| crystal | symmetry | case | observed | theory | remark | result |
|---|---|---|---|---|---|---|
| MoP | P-6m2 | - | - | DFT (r2SCAN) | - | electronic density of states near the Fermi level (within about 0.2 eV) 0.380 states/eV per atom; average band velocity magnitude at E_F 6.285 10⁵ m/s |
| V2W3N5 | P-6m2, hexagonal | uniaxially strained by +1.2% along [0001] | - | DFT-PBE | - | electronic density of states near the Fermi level (within about 0.2 eV) 0.378 states/eV per atom; strain-induced change in total energy 2.724 meV atom⁻¹; uniaxial tensile stress (negative in compression) 7.958 GPa |
| Sc3BPb | Pm-3m | +1.5% shear strain between [110] and [001] | - | DFT (LDA) | - | electronic density of states near the Fermi level (within about 0.2 eV) 0.280 states/eV per atom; strain-induced change in total energy 0.877 meV atom⁻¹; τ 0.979 GPa |
| CoCuAl2 | P4/mmm, tetragonal | - | - | BLYP | - | electronic density of states near the Fermi level (within about 0.2 eV) 0.413 states/eV per atom; average band velocity magnitude at E_F 5.416 10⁵ m/s; near-E_F spin polarization -1.59 %; highest spin moment of any atom 0.415 μ_B |
| ZrNbN2 | P4/mmm, tetragonal | +3.6% biaxial strain parallel to (001) | - | PW91 | - | electronic density of states near the Fermi level (within about 0.2 eV) 0.496 states/eV per atom; strain-induced change in total energy 50.38 meV atom⁻¹; mean biaxial stress (tension positive) 18.50 GPa |
| AsVS2Se2 | P3m1, trigonal | - | - | DFT (LDA) | - | electronic density of states near the Fermi level (within about 0.2 eV) 0.582 states/eV per atom; near-E_F spin polarization -11.90 %; highest spin moment of any atom 0.542 μ_B |
| KBSe2 | Cm, monoclinic | at 5 GPa | - | DFT-PBE | - | electronic density of states near the Fermi level (within about 0.2 eV) 0.377 states/eV per atom; average band velocity magnitude at E_F 3.172 10⁵ m/s |
| Zn3PAs | Cmme, orthorhombic | - | - | DFT-PBEsol | - | electronic density of states near the Fermi level (within about 0.2 eV) 0.200 states/eV per atom |
| inverse perovskite Sc3InC | - | - | - | WC | doubtful | electronic density of states near the Fermi level (within about 0.2 eV) 0.153 states/eV per atom |
| CoCu | Pm-3m, cubic | - | - | DFT (r2SCAN) | - | electronic density of states near the Fermi level (within about 0.2 eV) 0.825 states/eV per atom; average band velocity magnitude at E_F 3.622 10⁵ m/s; near-E_F spin polarization -65.60 %; highest spin moment of any atom 1.885 μ_B |
| beta-FeB | - | +2.4% biaxial strain parallel to (001) | unstrained FeB (Pnma): ordered moment = 1.1 μB (for Fe, 4 K, magnetisation) | MS2 | - | electronic density of states near the Fermi level (within about 0.2 eV) 0.597 states/eV per atom; near-E_F spin polarization -52.10 %; highest spin moment of any atom 1.282 μ_B |
| ScZrPt4 | F-43m, cubic | keeping the ScZrIr4 lattice | - | DFT (r2SCAN) | - | electronic density of states near the Fermi level (within about 0.2 eV) 0.652 states/eV per atom |